Simulation summary

Compound	Space group	System	expt.	Method	Remark	Result
monoclinic ordered Hf1.5Zr1.5N2	C2/m, monoclinic	-3% [001] uniaxial strain	-	DFT (PBE)	-	electronic DOS in a window of about ±0.2 eV centered on the Fermi energy 0.399 states/eV per atom; total energy per atom referenced to zero strain 12.72 meV/atom; uniaxial stress (+ tensile, − compressive) -9.447 GPa
rhombohedral Li2NbVF6	R3, rhombohedral	-	-	DFT (LDA)	doubtful	mean atomic volume 9.8 Å^3/atom
tetragonal PbFe2SnO6	P4/mmm, tetragonal	at p = 1.5 GPa	-	DFT (r2SCAN)	-	electronic DOS in a window of about ±0.2 eV centered on the Fermi energy 0.330 states/eV per atom; degree of spin polarisation around E_F 11.89 %; maximum local spin moment 3.184 μ_B
monoclinic MoCrSi2	P2_1, monoclinic	-	-	DFT (r2SCAN)	-	electronic DOS in a window of about ±0.2 eV centered on the Fermi energy 0.512 states/eV per atom; degree of spin polarisation around E_F 24.66 %
SnSi3Ge4	P-4m2	+1.6% uniaxial strain along [001]	-	DFT (PBE)	-	cell length a 4.044 angstrom; unit-cell parameter c 11.70 angstrom; crystal density 4.284 g/cm^3; mean nearest-neighbour distance 2.473 angstrom; minimum first-shell coordination distance d_min of Ge 2.446 angstrom; longest Ge–neighbour distance in the first coordination sphere 2.629 angstrom
brannerite-type zinc metavanadate	-	-	smallest direct gap = 2.6 eV (powder, diffuse reflectance)	DFT (r2SCAN)	-	theoretical smallest valence-to-conduction band gap at the same k-point 2.532 eV
orthorhombic RuV2WO10	Pmn2_1, orthorhombic	+1% equibiaxial strain in (001)	-	DFT (PBE)	-	theoretical energy band gap 0.00 eV
layered lithium cobalt oxide	R-3m, rhombohedral	+1.5% [0001] uniaxial strain	unstrained LiCoO2 (rhombohedral layered, R-3m): highest zone-centre phonon = 595 cm⁻¹ (Raman spectroscopy)	DFT (PBE)	without LO-TO splitting	ω_max(Γ) 565 cm⁻¹
cubic Ba8EuB6N12	Pm-3m, cubic	-	-	PBE+U	-	net spin moment 0.26 Bohr magnetons per atom
Sr3Hf2SnO9	P-3m1	-1.6% biaxial strain in the (0001) plane	-	DFT (PBEsol)	-	harmonic mean of the directional hole effective masses 1.164 m0; total energy per atom referenced to zero strain 6.984 meV/atom; avg. in-plane stress (+ = tension) -4.984 GPa
orthorhombic RuAs (ruthenium arsenide)	Pnma, orthorhombic	-	-	DFT (PBEsol)	-	theoretical energy band gap 0.00 eV
tetragonal GaAlO3	I4/mcm, tetragonal	-	GaAlO3 (alloy, R-3c): band gap = 6.45 eV (film, XPS energy-loss onset)	DFT (PBEsol)	-	theoretical smallest valence-to-conduction band gap at the same k-point 0.547 eV
cubic perovskite CsCaF3	Pm-3m	-1% biaxial strain in the (001) plane	-	DFT (PBEsol)	-	theoretical smallest valence-to-conduction band gap at the same k-point 7.235 eV
Hf2TiSe6	-	sheet, +2% uniaxial strain along a shortest lattice vector	-	r²SCAN+rVV10	-	theoretical energy band gap 0.39 eV
tetragonal Pb4SnSe5	I4/mmm, tetragonal	(001)-plane biaxial strain: +2%, cell clamped out of plane	-	DFT (PBE)	doubtful: the gap is so narrow that the bands may be inverted	electron band mass 0.13 m0
monoclinic TaNb2VO10	Pm, monoclinic	at p = 6 GPa	-	DFT (PBE)	-	electron band mass 1.13 m0